First-principles data

formula & space group & theory & volume [A^3/atom] & measured \\
\hline
LaY₂Pd₂AgIn₃ & Amm2 & r²SCAN & 23.1 & - \\
Au₂AlSn₂ & Cmc2₁ & r²SCAN & 23.9 & - \\
Cs₄Pu₃Si₄O₁₇ & P1 & r²SCAN+U & 17.6 & - \\
Ag₃TeBr₂Cl₆ & C2/m & r²SCAN+rVV10 & 25.5 & - \\
Sr₈P₅Cl & I4̄ & r²SCAN+rVV10 & 28.1 & - \\
rutile-type CaBr2 & P42/mnm & r²SCAN+rVV10 & 33.0 & CaBr2 (Pnnm): volume = 32.74 Å³/atom (diffraction) \\
Na2Co(NO3)4 & P21/c & r²SCAN+U & 12.7 & - \\
Cr₅SnS₈ & Cm & r²SCAN & 18.6 & - \\